{"formula": "Ni5Mn", "sg": "No. 189", "case": "-2.25% equibiaxial strain in (0001), other strain components zero", "xc": "HSE06", "density of states N(E) averaged over approximately EF ± 0.2 eV [states/eV per atom]": 0.350, "spin polarization near the Fermi level [%]": -40.26, "maximum local spin moment [μB]": 3.965}
{"formula": "SrBaCl4", "sg": "No. 123", "xc": "GAM", "formation energy [eV/atom]": -2.47}
{"formula": "RhCoCl6", "sg": "No. 148", "case": "under 6 GPa pressure", "xc": "LDA", "magnetization M [μ_B/atom]": 0.38}
{"formula": "C4H3N3", "sg": "Pc", "case": "+4.5% uniaxial strain along [001]", "xc": "r2SCAN+D3(BJ)", "remark": "doubtful", "me* [m_0]": 3.27}
{"formula": "ZnCdSeTe", "sg": "No. 25", "xc": "r²SCAN", "V/N [Å^3/atom]": 28.5}
{"formula": "C6H6N2O4S", "sg": "Cc", "case": "+1.5% shear strain between [001] and [010]", "xc": "HSE06+D3", "theoretical band gap [eV]": 3.92}
{"formula": "V2Si", "sg": "No. 139", "xc": "PET-OMat-S (machine-learned potential)", "V/N [Å^3/atom]": 13.1}
{"formula": "AuCu3Pd", "sg": "No. 8", "xc": "r²SCAN", "distance from gold to the closest atom in its first coordination shell [Å]": 2.609, "longest Au bond length in the first coordination shell [Å]": 2.754}
{"formula": "americium dioxide (AmO2)", "sg": "No. 136", "xc": "WC", "remark": "doubtful: it includes the strain energy of another functional's geometry", "ΔE vs. fluorite phase [meV/atom]": 136.4}
{"formula": "VFe2Ni3O8", "sg": "No. 166", "xc": "PBE+U", "magnetization M [μ_B/atom]": 0.21}
{"formula": "Pd5Co2Sn", "sg": "I4/mmm", "xc": "PBEsol", "compression modulus [GPa]": 191}
{"formula": "NaScS2", "sg": "R-3m", "case": "-1.5% uniaxial strain along [11-20]", "xc": "optPBE-vdW", "theoretical band gap [eV]": 1.62}
{"formula": "Hg2TlKSb2", "sg": "No. 164", "xc": "HSE06", "V/N [Å^3/atom]": 33.5}
{"formula": "cobalt niobate (CoNb2O6)", "sg": "No. 136", "xc": "r²SCAN", "formation energy [eV/atom]": -2.53}
{"formula": "InMgF5", "sg": "No. 71", "xc": "PBEsol", "V/N [Å^3/atom]": 13.8}
{"formula": "CoCuAl", "sg": "Imma", "xc": "EAM (force field)", "remark": "without LO-TO splitting", "highest optical phonon frequency at Γ [1/cm]": 371}
{"formula": "Pt8Ti", "sg": "No. 139", "case": "under uniaxial strain of -3% in the [110] direction", "xc": "PBEsol", "V/N [Å^3/atom]": 14.8, "measured": "unstrained Pt8Ti (I4/mmm): volume 14.96 Å³/atom (diffraction)"}
{"formula": "V5Te4", "sg": "No. 87", "case": "+2.25% shear deformation between [001] and [110]", "xc": "PBEsol", "theoretical band gap [eV]": 0.00}
{"formula": "Ta7PbO9", "sg": "No. 123", "xc": "rSCAN", "density of states N(E) averaged over approximately EF ± 0.4 eV [states/eV per atom]": 0.208}
{"formula": "Sn2AuNi3", "sg": "No. 194", "xc": "vdW-DF-cx", "remark": "doubtful: it includes the strain energy of another functional's geometry", "energy relative to the P6/mmm ordering with 67% unlike pairs [meV/atom]": -66.19}
{"formula": "Mn2Mo2Cr3Ru", "sg": "Pmmm", "case": "at 6 GPa", "xc": "PBEsol", "remark": "doubtful", "density of states N(E) averaged over approximately EF ± 0.2 eV [states/eV per atom]": 1.012, "spin polarization near the Fermi level [%]": 21.94, "maximum local spin moment [μB]": 2.687}
{"formula": "Re2SSe3", "sg": "P3m1", "xc": "r2SCAN+D3(BJ)", "formation energy [eV/atom]": -0.20}
{"formula": "W3TaTi", "sg": "No. 42", "xc": "PBEsol", "V/N [Å^3/atom]": 16.0}
{"formula": "Hf3S5Te", "sg": "No. 157", "xc": "rev-vdW-DF2", "remark": "without LO-TO splitting", "highest optical phonon frequency at Γ [1/cm]": 312}
{"formula": "Hg2PdK2Cl8", "sg": "No. 12", "xc": "GLLB-SC", "remark": "doubtful", "me* [m_0]": 2.35}
{"formula": "Sc5C", "sg": "No. 166", "case": "+4.5% shear deformation between [11-20] and [1-100]", "xc": "PBEsol", "theoretical band gap [eV]": 0.00}
{"formula": "hexagonal GaInO3", "xc": "HSE06", "theoretical Eg^dir [eV]": 3.527, "measured": "GaInO3 (β-Ga2O3 type, C2/m): band gap 3.3 eV (approximate)"}
{"formula": "PtZrS4", "sg": "No. 10", "case": "under uniaxial strain of -0.5% in the [001] direction", "xc": "HSE06+D3", "V/N [Å^3/atom]": 20.9}
{"formula": "Mo2VS4", "sg": "No. 12", "case": "under uniaxial strain of +1.2% in the [001] direction", "xc": "r²SCAN", "density of states N(E) averaged over approximately EF ± 0.2 eV [states/eV per atom]": 0.327, "spin polarization near the Fermi level [%]": 28.94, "maximum local spin moment [μB]": 1.928}
{"formula": "Ag3Ga2", "sg": "C2/m", "xc": "HSE12s", "theoretical band gap [eV]": 0.00}
{"formula": "GaPd", "sg": "No. 62", "xc": "r²SCAN", "remark": "doubtful: it relaxed to a cell whose proportions differ from the given one's by over 8%", "optical reflectivity at a wavelength of 589 nm [%]": 56.22, "index of refraction n for 589 nm light": 1.808, "Im(ñ) at 589 nm": 2.939, "index of refraction n for 193 nm light": 1.444, "Im(ñ) at 193 nm": 1.964}
{"formula": "PtRuY", "sg": "No. 74", "xc": "PET-OMat-S (machine-learned potential)", "remark": "without LO-TO splitting", "highest optical phonon frequency at Γ [1/cm]": 239}